Simulation summary

Formula & Symmetry & System & Functional & Remark & Result & experiment \\
\hline
trigonal ordered ZnS$_{0.5}$Te$_{0.5}$ & P3m1, trigonal & - & PBE+D3(BJ) & without LO-TO splitting & highest zone-center phonon frequency 299 cm⁻¹ & - \\
Sr2CeSnO6 & P4/mmm & - & PBEsol & - & volume 15.1 Å³ per atom & - \\
tetragonal NbO$_2$ & P4$_2$/mnm, tetragonal & fixed TiO$_2$ cell & r2SCAN & - & density of states within about 0.2 eV of the Fermi level 0.578 states/eV per atom & - \\
monoclinic TiS$_3$ & P2$_1$/m, monoclinic & - & PBE+D3(BJ) & - & calculated band gap 0.24 eV & band gap = 1.3 eV \\
WO$_2$ & - & 2D sheet & PBEsol & - & ionization potential 6.34 eV & - \\
trigonal Zn$_2$Hg$_3$MgTe$_6$ & P3m1, trigonal & - & BLYP & - & volume 36.3 Å³ per atom & - \\
cubic IrMgSr$_2$O$_6$ & Fm$\bar{3}$m, cubic & - & LDA & - & volume 11.7 Å³ per atom & - \\
hexagonal Sn$_6$W$_6$Lu & P6/mmm, hexagonal & - & PBEsol & - & formation energy 0.12 eV per atom & - \\
monoclinic VNb$_2$WO$_8$ & Pm, monoclinic & +3% axial strain in the [100] direction & r2SCAN & - & net magnetic moment 0.21 μB per atom & - \\
tetragonal AlScO$_3$ & I4/mcm, tetragonal & - & MACE-MPA-0+D3(BJ) (machine-learned potential) & - & lowest optical phonon at the zone centre (negative if imaginary) -294.9 cm⁻¹ & - \\
SnGe3O8 & C2/m & -1% uniaxial strain along [001] & LDA & - & longest distance from Sn to its first shell of neighbours 2.017 Å; mean transverse strain 0.367 % & - \\
tetragonal Ti$_2$LaNaO$_6$ & P4/mmm, tetragonal & - & WC & doubtful & hole mass (harmonic mean over directions) 1.229 m_e & - \\
SnMo$_2$WTe$_8$ & - & 2D sheet, uniaxial strain ε$_{yy}$ = +2.25%, y in-plane and ⊥ shortest lattice vector & LDA & doubtful & work function 4.83 eV & - \\
NaBiS2 & P4/mmm & - & r2SCAN & - & lattice constant a 4.065 Å; lattice constant c 5.527 Å; density 5.383 g/cm³; mean distance to the nearest neighbour 2.763 Å; shortest distance from Bi to another atom 2.763 Å & - \\
Cs2YAgF6 & Fm-3m & +1.5% biaxial strain in the (110) plane & PBE & - & static dielectric constant 14.8 & - \\
FeBr2 & P-3m1 & on the lattice of FeCl2 & rev-vdW-DF2 & - & mean distance to the nearest neighbour 2.528 Å; mean distance from the Br site to its 3 nearest neighbours 2.528 Å & - \\
AgCu2Sb & P3m1 & - & PBE+D3(BJ) & - & density of states within about 0.4 eV of the Fermi level 0.371 states/eV per atom & - \\
Ba3Si6N4O9 & P3 & +3% biaxial strain in the (0001) plane, other dimensions held & PBEsol & - & mean electron effective mass 0.41 electron masses & - \\
BaSrZr2O6 & I-42m & - & rigid-ion Morse (force field) & - & shear modulus (Hill average) 97.78 GPa; Young's modulus (Hill average) 243.2 GPa; elastic constant C11 252.7 GPa; elastic constant C12 99.58 GPa; elastic constant C13 87.89 GPa; elastic constant C33 387.4 GPa & - \\
tetragonal Ru$_2$CaPAs & I4mm, tetragonal & - & PBEsol & - & density 6.928 g/cm³; mean distance to the nearest neighbour 2.498 Å; lattice constant a 4.091 Å; lattice constant c 9.973 Å; mean distance from the Ru site to its 4 nearest neighbours 2.363 Å & - \\
tetragonal ordered FeS$_{0.25}$Te$_{0.75}$ & P4mm, tetragonal & - & r2SCAN & - & net magnetic moment 1.13 μB per atom & - \\
wurtzite AlAs & P6$_3$mc, hexagonal & - & rSCAN & - & energy relative to the zinc blende structure 6.49 meV/atom & - \\
HfCoNiSi2 & I-4m2 & - & PBEsol & - & lattice constant a 3.688 Å; lattice constant c 9.630 Å; density 8.935 g/cm³; mean distance to the nearest neighbour 2.356 Å & - \\
tetragonal PbAg$_2$GeSe$_4$ & I$\bar{4}$, tetragonal & - & PBE & - & calculated smallest direct gap 1.014 eV & - \\
WC-type VN & P-6m2 & - & rSCAN & - & formation energy -1.39 eV per atom & VN (Fm-3m): formation enthalpy = -217.9 kJ/mol (298 K, Kubaschewski thermochemical tables) \\
rhombohedral ordered Sc$_{0.5}$Ga$_{0.5}$N & R$\bar{3}$m, rhombohedral & - & PBE & - & elastic Debye temperature 610.0 K & - \\
monoclinic ordered PbS$_{0.5}$Te$_{0.5}$ & C2/m, monoclinic & - & PET-OMat-S (machine-learned potential) & - & volume 31.2 Å³ per atom & - \\
trigonal GeSi$_5$C$_6$ & P3m1, trigonal & fixed SnSi$_5$C$_6$ cell & GFN1-xTB (tight binding) & - & calculated smallest direct gap 3.087 eV & - \\
orthorhombic BiSbO$_4$ & Cmmm, orthorhombic & - & r2SCAN+rVV10 & doubtful: it includes the strain energy of another functional's geometry & formation energy -1.47 eV per atom & - \\
CaZnF4 & P4/mmm & - & LDA & - & volume 11.1 Å³ per atom & CaZnF4 (I41/a): volume = 13.00 Å³/atom (diffraction) \\
rhombohedral Cr$_7$Ta$_6$ & R$\bar{3}$m, rhombohedral & fixed W$_6$Cr$_7$ cell & PBE & - & density of states within about 0.4 eV of the Fermi level 0.865 states/eV per atom & - \\
ZnZrBr6 & R-3 & - & PBEsol & - & volume 27.2 Å³ per atom & - \\